Within DFT (PBEsol), B1 SrS is found to have a crystallographic density Dx of 3.722 g cm⁻³, a nearest-neighbor distance averaged over all atoms of 2.989 Å, a unit cell dimension a of 5.978 Å and a ⟨d⟩ from the S site to its 6 NNs of 2.989 Å. In experiments on SrS (Fm-3m), the density is 3.7 g/cm³ (NaCl type) and a = 6.02 Å (298 K).
Within DFT (PBEsol), D022 NbAl3 [I4/mmm] is found to have a crystallographic density Dx of 4.611 g cm⁻³, a nearest-neighbor distance averaged over all atoms of 2.703 Å and a mean interatomic distance between niobium and its 12 nearest neighbouring atoms of 2.815 Å. Experimentally, NbAl3 (tetragonal, I4/mmm) has a density of 4.46 g/cm³ (theoretical density).
Within DFT (r2SCAN), ZrSiC2 [R3m] is found to have a crystallographic density Dx of 4.217 g cm⁻³, a nearest-neighbor distance averaged over all atoms of 1.806 Å, a unit cell dimension a of 3.274 Å, a c-axis lattice parameter of 18.24 Å and a ⟨d⟩ from the Zr site to its 3 NNs of 2.135 Å.
chalcopyrite CuGaSe2 was studied in DFT (PBEsol), where its crystallographic density Dx equals 5.616 g cm⁻³, its nearest-neighbor distance averaged over all atoms equals 2.397 Å, its unit cell dimension a equals 5.575 Å, its c-axis lattice parameter equals 11.08 Å and its ⟨d⟩ from the Se site to its 4 NNs equals 2.409 Å. Experimentally, it has a density of 5.45 g/cm³ (chalcopyrite) and a = 5.607, c = 10.99 Å.
CaRh2P2 [I4/mmm] was studied in DFT (PBEsol), where its crystallographic density Dx equals 6.690 g cm⁻³, its nearest-neighbor distance averaged over all atoms equals 2.449 Å, its unit cell dimension a equals 3.979 Å, its c-axis lattice parameter equals 9.650 Å and its ⟨d⟩ from the Rh site to its 4 NNs equals 2.374 Å. Experiment gives it a = 4.018, c = 9.655 Å (ThCr2Si2-type collapsed tetragonal, single crystal, X-ray diffraction).
Within DFT (PBEsol), ZrCO4 [I4_1/amd] is found to have a crystallographic density Dx of 4.956 g cm⁻³, a nearest-neighbor distance averaged over all atoms of 1.525 Å, a unit cell dimension a of 6.410 Å, a c-axis lattice parameter of 5.455 Å and a ⟨d⟩ from the C site to its 4 NNs of 1.400 Å.
WTaCSi [Pmm2] was studied in DFT (r2SCAN), where its crystallographic density Dx equals 12.40 g cm⁻³, its nearest-neighbor distance averaged over all atoms equals 2.309 Å, its unit cell dimension a equals 2.860 Å, its length of lattice vector b equals 2.894 Å, its c-axis lattice parameter equals 6.551 Å and its ⟨d⟩ from the Ta site to its 2 NNs equals 2.231 Å.
cubic NbC (biaxial ε∥ = -0.8%, (001) plane) was studied in DFT (PBEsol), where its crystallographic density Dx equals 8.010 g cm⁻³, its nearest-neighbor distance averaged over all atoms equals 2.207 Å, its shortest bond length from Nb to its first coordination sphere equals 2.207 Å, its distance from Nb to its farthest first-shell neighbor equals 2.232 Å and its out-of-plane strain ε⊥ for the (001) orientation equals 0.330 %. Experiment gives unstrained NbC (face-centred cubic, Fm-3m) a density of 7.85 g/cm³ (theoretical density).
Within DFT (PBEsol), Al4PSb3 [R3m] is found to have a crystallographic density Dx of 3.880 g cm⁻³, a nearest-neighbor distance averaged over all atoms of 2.552 Å, a unit cell dimension a of 4.237 Å, a c-axis lattice parameter of 41.64 Å and a ⟨d⟩ from the Sb site to its 4 NNs of 2.637 Å.
RhPtCu2 [P4/mmm] was studied in DFT (PBEsol), where its crystallographic density Dx equals 13.70 g cm⁻³, its nearest-neighbor distance averaged over all atoms equals 2.551 Å, its unit cell dimension a equals 3.002 Å, its c-axis lattice parameter equals 5.717 Å and its ⟨d⟩ from the Cu site to its 14 NNs equals 2.728 Å.
Within DFT (PBEsol), In4Sb3P [P-43m] is found to have a crystallographic density Dx of 5.522 g cm⁻³, a nearest-neighbor distance averaged over all atoms of 2.683 Å, a unit cell dimension a of 6.360 Å, a mean interatomic distance between phosphorus and its 4 nearest neighbouring atoms of 2.609 Å and a mean interatomic distance between antimony and its 4 nearest neighbouring atoms of 2.806 Å.
CsCl-type ScAg was studied in DFT (PBEsol), where its crystallographic density Dx equals 6.555 g cm⁻³, its nearest-neighbor distance averaged over all atoms equals 2.930 Å, its unit cell dimension a equals 3.383 Å and its ⟨d⟩ from the Ag site to its 8 NNs equals 2.930 Å. Experiment gives it a = 3.412 Å (experimental lattice constant quoted from earlier work).
Within DFT (PBEsol), PdZnF6 [R-3] is found to have a crystallographic density Dx of 4.878 g cm⁻³, a nearest-neighbor distance averaged over all atoms of 1.934 Å, a unit cell dimension a of 4.977 Å, a c-axis lattice parameter of 13.61 Å and a ⟨d⟩ from the Zn site to its 6 NNs of 2.014 Å. Experimentally, PdZnF6 (R-3) has a density of 4.9 g/cm³ (LiSbF6 type, X-ray) and a = 4.95, c = 13.69 Å (LiSbF6 type).
VFe2Ga [Fm-3m] was studied in DFT (PBEsol), where its crystallographic density Dx equals 8.582 g cm⁻³, its nearest-neighbor distance averaged over all atoms equals 2.444 Å, its unit cell dimension a equals 5.645 Å and its ⟨d⟩ from the Ga site to its 8 NNs equals 2.444 Å. Measurements on it find a = 5.77 Å.
TaWGe4 [P4/mmm] was studied in DFT (PBEsol), where its crystallographic density Dx equals 11.81 g cm⁻³, its nearest-neighbor distance averaged over all atoms equals 2.711 Å, its unit cell dimension a equals 3.330 Å, its c-axis lattice parameter equals 8.310 Å and its ⟨d⟩ from the Ta site to its 10 NNs equals 2.745 Å.
Re [Fm-3m] was studied in DFT (PBEsol), where its crystallographic density Dx equals 21.18 g cm⁻³, its nearest-neighbor distance averaged over all atoms equals 2.744 Å, its unit cell dimension a equals 3.880 Å and its ⟨d⟩ from the Re site to its 12 NNs equals 2.744 Å. Experiment gives Re (hexagonal, P63/mmc) a density of 21.04 g/cm³ (293 K).